chalcopyrite CuGaTe2 (I-42d), +1% uniaxial strain along [110] by hybrid DFT (HSE06) -> calculated smallest direct gap 1.296 eV, hole mass (harmonic mean over directions) 0.212 m_e, energy relative to the unstrained cell 0.602 meV/atom, uniaxial stress, positive in tension 0.695 GPa [experiment: CuGaTe2 (I-42d): hole mass = 0.65 m_e (powder, doped, 300 K, density-of-states mass from measured Seebeck and Hall data); unstrained CuGaTe2 (chalcopyrite, I-42d): band gap = 1.18 eV]
Ta₆FeBi₂ (P6̄2m) by MACE-MPA-0 (machine-learned potential) -> shear modulus (Hill average) 54.94 GPa, Young's modulus (Hill average) 149.3 GPa, elastic constant C11 227.7 GPa, elastic constant C12 149.5 GPa, elastic constant C13 147.8 GPa, elastic constant C33 242.4 GPa